Calculated properties

PBE+U run on MnSiO₄ (#198) finished: V/N = 17.8 Å3/atom
GGA-PBE run on La₂GeSiO₇ (#8) finished: V/N = 15.6 Å3/atom
GGA-PBE run on phi-AgIn2 (I4/mcm), +1.2% biaxial strain in the (100) plane finished: V/N = 24.0 Å3/atom [experiment: unstrained AgIn2 (I4/mcm): volume = 22.17 Å³/atom (diffraction)]
GGA-PBE run on CaNi₂Se₄ (#227) finished: V/N = 22.7 Å3/atom
GGA-PBE run on LiCoPO₄ (#148) (remark: not the ground state) finished: V/N = 11.5 Å3/atom [experiment: LiCoPO4 (Pnma): volume = 10.12 Å³/atom (298 K, diffraction)]
r2SCAN+D4 run on trigonal Se (P3221) (remark: doubtful: it relaxed to a cell whose proportions differ from the given one's by over 8%) finished: V/N = 27.3 Å3/atom [experiment: volume = 26.10 Å³/atom (diffraction)]
PBE+D3(BJ) run on TaWS₂Se₂ (#187) finished: V/N = 19.3 Å3/atom
MACE-MPA-0 (machine-learned potential) run on RhCo₁₁ (#25), biaxially strained by +4.5% in the (100) plane finished: V/N = 12.0 Å3/atom
PET-OMat-S (machine-learned potential) run on cubic LiI, under 1 GPa finished: V/N = 26.0 Å3/atom [experiment: LiI (Fm-3m) at ambient pressure: volume = 27.00 Å³/atom (diffraction)]
MACE-MPA-0 (machine-learned potential) run on zinc-blende GaSb (F-43m), +2% uniaxial strain along [111] finished: V/N = 30.2 Å3/atom
DFT-LDA run on Ta4NiAl11 (C222) finished: V/N = 15.0 Å3/atom
GGA-PBE run on HfTi₂C₃ (#12) finished: V/N = 11.0 Å3/atom
GFN1-xTB (tight binding) run on ordered Si₀.₅Ge₀.₅ (#119) finished: V/N = 17.9 Å3/atom
GGA-PBE run on Cs₂AuTlI₆ (#123), under 4 GPa finished: V/N = 38.5 Å3/atom
GGA-PBE run on InAlPAs (#156), uniaxial strain ∥ [11-20]: +3% finished: V/N = 25.2 Å3/atom
GGA-PBE run on CoNi₂Cu₃ (#47) finished: V/N = 11.4 Å3/atom
GGA-PBE run on LiFeF₄ (#65) (remark: not the ground state) finished: V/N = 11.4 Å3/atom
GGA-PBEsol run on ordered Hf₀.₂₅Zr₀.₇₅N (#164), under 4 GPa finished: V/N = 11.5 Å3/atom
r2SCAN meta-GGA run on Ba₃HfTi₂O₉ (#38), uniaxial strain ∥ [001]: -1.2% finished: V/N = 13.5 Å3/atom
Vashishta (force field) run on 3C-SiC, under 10 GPa finished: V/N = 9.9 Å3/atom [experiment: SiC (F-43m) at ambient pressure: volume = 10.35 Å³/atom (diffraction)]
PET-OMAD-S (machine-learned potential) run on MoRe (#35) finished: V/N = 15.0 Å3/atom
PBE+D3(BJ) run on Hf₃V₂Se₈Te₂ (#156), uniaxial strain ∥ [1-100]: +0.75% finished: V/N = 22.9 Å3/atom
PET-OMat-S (machine-learned potential) run on Ba₂SbVO₆ (#38) finished: V/N = 25.0 Å3/atom
r2SCAN meta-GGA run on KBiO₂ (#166), under 5 GPa finished: V/N = 16.4 Å3/atom [experiment: KBiO2 (C2/c) at ambient pressure: volume = 18.92 Å³/atom (diffraction)]